[DFT (PBEsol)] Ti2RuCu (P4mm): Debye temperature from elastic constants = 421.0 K
[DFT (r2SCAN)] AuGa2 (Fm-3m): volume per atom = 19.0 Å3/atom; vs measured: volume 18.57 Å³/atom (diffraction)
[DFT (PBEsol)] D022 niobium trialuminide, under 5 GPa pressure (remark: doubtful): c-axis resistivity–mean free path product = 79.03 10⁻¹⁶ Ω m²
[DFT (PBEsol)] Li8Se3O (Pm-3m) (remark: doubtful): directionally averaged hole effective mass (harmonic mean) = 0.848 mₑ